DFT results

formula; symmetry; case; method; remark; theoretical band gap [eV]; expt.
CdHgTe6Zn4; P3m1, no. 156; -; GW (G0W0@r2SCAN); -; 1.33; -
NbV5; P-3m1, no. 164; -; DFT-HSE06; -; 0.00; -
K2Li4O6U; P-3m1, no. 164; -; DFT-PBEsol; -; 2.15; -
SeTa2; P4/nmm, no. 129; ε_biax = -3% in the (001) plane, all other strains zero; HSE06+D3(BJ); -; 0.00; unstrained SeTa2 (P4/nmm): band gap 0 eV (a metal, no gap)
C7H6N2; P21, no. 4; under 1 GPa; HSE06+D3; -; 4.29; -
O15Sb3Sr5Ta; P3m1, no. 156; -; BLYP; -; 1.20; -
Al2GaHf3Ir2Pd; Amm2, no. 38; -; DFT-PBEsol; -; 0.00; -
Ba2Pd3; R-3m, no. 166; -; vdW-DF; -; 0.00; -
Mg4SSn2Te5; P3m1, no. 156; -; HSE03+SOC; doubtful: the gap is so narrow that the bands may be crossed or inverted; 0.06; -
CaHfNa2Te4; P2/m, no. 10; +1% (010) biaxial strain; DD-PBE0; -; 0.92; -
tetragonal chromium monoboride; -; under 10 GPa; WC; -; 0.00; CrB (orthorhombic, Bf type, Cmcm) at ambient pressure: band gap 0 eV (metallic, no gap)
CoFeRu4Sc6; P4/mmm, no. 123; -; DFT-HSE06; -; 0.00; -